Q: What does HSE06+D3(BJ) give for ZrSe2 in R-3m (pressure: 1 GPa)?
A: The computed minimum direct band gap is 1.815 eV.
Experimentally, ZrSe2 (P-3m1) at ambient pressure has a smallest direct gap of 1.61 eV.